Task: estimate the DFT-LDA result for rhombohedral tin(II) telluride (R-3m) (in the unit cell of GeTe).
Answer: incompressibility 91 GPa
In experiments on unstrained SnTe (cubic, Fm-3m), the bulk modulus is 45.7 GPa (single crystal, 80 K, from single-crystal elastic constants).

Q: What does DFT (PBE) give for cubic TaMnCoAl (F-43m)?
A: The incompressibility is 211 GPa.

Q: What does DFT (PBEsol) give for rock-salt ScSb (Fm-3m)?
A: The incompressibility is 75 GPa.
Measurements on it find a bulk modulus of 58 GPa (powder, synchrotron X-ray diffraction under pressure).

Q: What does MACE-MPA-0 (machine-learned potential) give for CoFeNi2 (P4mm)?
A: The incompressibility is 182 GPa.

Task: estimate the DFT (PBE) result for B1 aluminum nitride.
Answer: incompressibility 246 GPa
Experimentally, it has a bulk modulus of 295 GPa (powder, diamond anvil cell equation of state).

Q: What does PET-OMat-S (machine-learned potential) give for monoclinic Cs₄PdNiBi₄ (C2/m)?
A: The incompressibility is 12 GPa.

Task: estimate the GFN1-xTB (tight binding) result for trigonal In₂AlP₂As (P3m1).
Answer: incompressibility 64 GPa

Q: What does DFT (PBE) give for hexagonal indium bismuthide (P6₃/mmc)?
A: The incompressibility is 37 GPa.

Task: estimate the DFT-LDA result for dhcp Al (P63/mmc) (started as P63/mmc).
Answer: incompressibility 83 GPa
In experiments on Al (fcc, Fm-3m), the bulk modulus is 72.2 GPa (298 K).

Q: What does DFT (PBE) give for tetragonal GaBP₂ (P-4m2)?
A: The incompressibility is 109 GPa.

Q: What does rigid-ion Morse (force field) give for BaCaTi2O6 (Imm2) (remark: doubtful)?
A: The incompressibility is 168 GPa.

Q: What does CHGNet 0.3.0 (machine-learned potential) give for B2 MnNi (Pm-3m)?
A: The incompressibility is 143 GPa.

Task: estimate the PET-MAD-S 1.6 (machine-learned potential) result for monoclinic SnSi₃CGe₃ (Cm).
Answer: incompressibility 88 GPa

Q: What does DFT (PBE) give for orthorhombic GaAlPBi (Pmm2)?
A: The incompressibility is 52 GPa.

Task: estimate the PET-MAD-S 1.6 (machine-learned potential) result for rhombohedral Ta₃Ti₂V₂C₇ (R-3m).
Answer: incompressibility 235 GPa

Q: What does DFT (PBEsol) give for rhombohedral MgZnSn₂O₆ (R3)?
A: The incompressibility is 156 GPa.